Simulation summary

Mn5Rh6Ga in Cmmm was studied in DFT (r2SCAN), where its largest atomic magnetic moment equals 3.93 μB, its magnetization equals 0.00 T, its Fermi-level spin polarization magnitude equals 0.00 % and its min(E_non-FM) − EFM equals -26 meV per magnetic atom.

Gd8BiAl7O24 in P-1, triclinic was studied in DFT (r2SCAN) (remark: the magnetic order is undecided), where its largest atomic magnetic moment equals 6.86 μB, its magnetization equals 0.00 T and its min(E_non-FM) − EFM equals -2 meV per magnetic atom.

MnPt5In in P4/mmm, tetragonal was studied in DFT (r2SCAN), where its largest atomic magnetic moment equals 4.04 μB, its magnetization equals 0.43 T, its Fermi-level spin polarization magnitude equals 10 % and its min(E_non-FM) − EFM equals 5 meV per magnetic atom.

Within r2SCAN+rVV10, Bi24TiSb7Te48 in Cm, monoclinic (remark: the magnetic order is undecided) is found to have a largest atomic magnetic moment of 0.83 μB, a magnetization of 0.00 T and a min(E_non-FM) − EFM of 0.0 meV per magnetic atom.

Fe2Zn5 in P3m1, trigonal was studied in DFT (r2SCAN), where its largest atomic magnetic moment equals 2.93 μB, its magnetization equals 0.62 T, its Fermi-level spin polarization magnitude equals 5 % and its min(E_non-FM) − EFM equals 30 meV per magnetic atom.

Within DFT (r2SCAN), Zr6Mn7 in C2/m, monoclinic (remark: the magnetic order is undecided) is found to have a largest atomic magnetic moment of 3.38 μB, a magnetization of 0.34 T and a Fermi-level spin polarization magnitude of 10 %.

Ba16Co15VO48 in P-1, triclinic was studied in r2SCAN+U (remark: the magnetic order is undecided), where its largest atomic magnetic moment equals 1.42 μB, its magnetization equals 0.00 T and its min(E_non-FM) − EFM equals -1 meV per magnetic atom.

Within r2SCAN+U, Ba2CuAlF9 in P21, monoclinic (remark: the magnetic order is undecided) is found to have a largest atomic magnetic moment of 0.80 μB, a magnetization of 0.06 T and a min(E_non-FM) − EFM of -1 meV per magnetic atom.

Within DFT (r2SCAN), Ca2PtIrO6 in C2/m, monoclinic is found to have a largest atomic magnetic moment of 0.44 μB, a magnetization of 0.00 T and a min(E_non-FM) − EFM of -13 meV per magnetic atom.

Within DFT (r2SCAN), Cs24Cr7O24(AsO4) in P1, triclinic (remark: the magnetic order is undecided) is found to have a largest atomic magnetic moment of 2.05 μB, a magnetization of 0.02 T and a min(E_non-FM) − EFM of -39 meV per magnetic atom.

Within r2SCAN+U, Ni3TeO6 in R3 is found to have a largest atomic magnetic moment of 1.70 μB, a magnetization of 0.00 T and a min(E_non-FM) − EFM of -10.6 meV per magnetic atom. Experimentally, it has an ordered moment of 2.03 μB (for Ni, neutron powder diffraction).

La6CoPb2 in Amm2, orthorhombic was studied in DFT (r2SCAN), where its largest atomic magnetic moment equals 1.52 μB, its magnetization equals 0.00 T, its Fermi-level spin polarization magnitude equals 0.00 % and its min(E_non-FM) − EFM equals -13 meV per magnetic atom.

Y5Rh2Te2 in Cmce, orthorhombic was studied in DFT (r2SCAN) (remark: the magnetic order is undecided), where its largest atomic magnetic moment equals 0.07 μB, its magnetization equals 0.05 T and its Fermi-level spin polarization magnitude equals 22 %.

TiGe64 in P-43m was studied in DFT (r2SCAN), where its largest atomic magnetic moment equals 1.40 μB, its magnetization equals 0.02 T, its Fermi-level spin polarization magnitude equals 19 % and its min(E_non-FM) − EFM equals 9 meV per magnetic atom.

CaCo3O(PO4)3 in P21/m, monoclinic was studied in r2SCANh, where its largest atomic magnetic moment equals 3.05 μB and its magnetization equals 0.00 T.

dicalcium manganate (Ca2MnO4) in Cmce, orthorhombic was studied in r2SCAN+rVV10, where its largest atomic magnetic moment equals 2.37 μB, its magnetization equals 0.00 T and its min(E_non-FM) − EFM equals -50 meV per magnetic atom. As measured, Ca2MnO4 (K2NiF4 type) has an ordered moment of 2 μB (for Mn, neutron diffraction).